Simulation summary

Calculations on CeZrPd2Sb2 (C2/m) with PBEsol yield a maximum local spin moment of 0.700 μB.
Calculations on montroydite (mercury(II) oxide) (+2% biaxial strain in the (001) plane, other dimensions held) with evGW0@r2SCAN yield a theoretical Eg (direct) of 3.241 eV.
With PBEsol, we obtain for Sr4Sc4In3Ga (I4mm) a volume per atom of 30.3 Å^3/atom.
With r²SCAN, we obtain for Cu3AuIn8 (Pm-3m) a volumetric mass density of 8.380 g/cm^3, an average nearest-neighbor distance of 2.744 angstrom, an a of 6.373 angstrom, a mean bond length at the Au site for 8-fold coordination of 2.833 angstrom and a mean bond length at the Cu site for 8-fold coordination of 2.736 angstrom.
Calculations on Ag2Pb2BrCl5 (Cm) with HSEsol yield an aggregate shear-wave velocity VS of 0.941 km/s and a Debye temperature (elastic) of 99.71 K.
Calculations on Co2FeSn3 (Cmmm) with PBEsol (remark: not the ground state) yield an electronic density of states near the Fermi level (within about 0.2 eV) of 1.020 states/eV per atom, a spin polarization P close to the Fermi level of -60.73 % and a maximum local spin moment of 1.369 μB.
Calculations on Y2BiO2 (I4/mmm) (+2.4% biaxial strain in the (100) plane) with PBEsol yield an electronic density of states near the Fermi level (within about 0.2 eV) of 0.122 states/eV per atom and a half-trace of the in-plane stress tensor (compression negative) of 2.552 GPa.
With rVV10, we obtain for SnBrI3 (P2_1) (at 2 GPa) (remark: without LO-TO splitting) an ω_max(Γ) of 239 cm⁻¹.
With MS-PBEl, we obtain for HfMoGe2 (Imm2) an electronic density of states near the Fermi level (within about 0.2 eV) of 0.830 states/eV per atom and an average Fermi velocity of 2.462 10⁵ m/s.
With PBEsol, we obtain for Sn4SSeTe2 (R-3m) a ΔHf of -0.37 eV atom⁻¹.
With HSE06, we obtain for CaCu2SiS4 (I-42m) (remark: doubtful) an electron effective mass m* of 0.62 m₀.
Calculations on Mg2Cd2HgSe5 (Imm2) with r²SCAN yield a volumetric mass density of 5.170 g/cm^3, an average nearest-neighbor distance of 2.600 angstrom, an a of 4.308 angstrom, a b-axis lattice constant of 21.49 angstrom, a unit-cell parameter c of 6.029 angstrom and a mean Se-site bond distance (CN = 4) of 2.628 angstrom.
With r²SCAN, we obtain for AuInSn2 (P4mm) a ρλ perpendicular to the c-axis of 7.785 10⁻¹⁶ Ω m² and a ρλ figure of merit for c-axis transport of 10.31 10⁻¹⁶ Ω m².
With PBEsol, we obtain for BaMn2Sb2 (Fmmm) a spin polarization P close to the Fermi level of -36.12 % and a maximum local spin moment of 3.492 μB. Experiment gives BaMn2Sb2 (I4/mmm) an ordered moment of 3.83 μB (for Mn, at 6 K, by neutron diffraction, on a single crystal).
With r²SCAN, we obtain for Na2PdO2 (R-3m) an electronic density of states near the Fermi level (within about 0.2 eV) of 0.510 states/eV per atom.
Calculations on Ag2HgSnSe3S (Cm) with BEEF-vdW yield a mixing enthalpy with respect to I-42m Ag2HgSnS4 and I-42m Ag2HgSnSe4 of 0.990 meV/atom.
With r2SCAN+D3(BJ)-ATM, we obtain for SrCaO2 (Pnma) an orientationally averaged effective hole mass (harmonic average) of 1.383 m₀.
Calculations on SiC (Imm2) (at 2 GPa) with WC yield a volume per atom of 11.3 Å^3/atom. When SiC (R3m) at ambient pressure is measured, the volume is 10.33 Å³/atom (diffraction).
Calculations on CaSnSe2 (R-3m) (on the lattice of SrSnSe2) with r²SCAN yield an average nearest-neighbor distance of 3.078 angstrom and a mean Ca-site bond distance (CN = 6) of 3.064 angstrom.
Calculations on NbWSSe3 (P3m1) with PBEsol+DMFT yield a largest paramagnetic-state d-shell local moment at long times of 0.232 μB, a maximum short-time (τ = 0) d-shell moment of 1.702 μB and a mass enhancement factor of 1.144.
Calculations on La2PdSi3 (C2) with SCAN yield an electronic density of states near the Fermi level (within about 0.4 eV) of 0.433 states/eV per atom.
With r²SCAN, we obtain for In2Si2S3O3 (P1) a frequency of the lowest Γ-point optical mode (negative values denote imaginary frequencies) of 62.50 cm⁻¹.
Calculations on CuAu2AgIn (P3m1) with r²SCAN yield an electronic density of states near the Fermi level (within about 0.2 eV) of 0.276 states/eV per atom.
With PBEsol, we obtain for luzonite-type In3GaAs4 (P-43m) a volume per atom of 26.7 Å^3/atom.
Calculations on CaLaPdZn2 (Imm2) (+2.4% biaxial strain in the (100) plane) with SevenNet-l3i5 (machine-learned potential) yield an energy difference ΔE with respect to the unstrained lattice of 5.700 meV/atom and a half-trace of the in-plane stress tensor (compression negative) of 1.578 GPa.
With PBEsol, we obtain for Pt2CoNiCu2Al4 (Cm) a volume per atom of 14.2 Å^3/atom.
Calculations on Ag2GaAlO4 (I-4) with GAM yield a ΔHf of -1.37 eV atom⁻¹.
With LDA, we obtain for stannous oxide (SnO) (Pmn2_1) (+1% biaxial strain in the (001) plane) (remark: doubtful: it relaxed to a cell whose proportions differ from the given one's by over 8%) a frequency of the lowest Γ-point optical mode (negative values denote imaginary frequencies) of 98.84 cm⁻¹.
Calculations on ordered Ga0.25Al0.75N (P-43m) (+0.75% biaxial strain in the (001) plane) with PBEsol yield a volume per atom of 10.8 Å^3/atom.
Calculations on Nb2V3Fe (R-3m) with r²SCAN yield a theoretical band-gap energy of 0.00 eV.
With r2SCAN+rVV10, we obtain for MoNb2S6 (R-3) a frequency of the lowest Γ-point optical mode (negative values denote imaginary frequencies) of -112.2 cm⁻¹.
With PBEsol, we obtain for ScInPbCl6 (P312) a mean high-frequency relative permittivity of 3.937 and a n∞ (orientational average) of 1.984.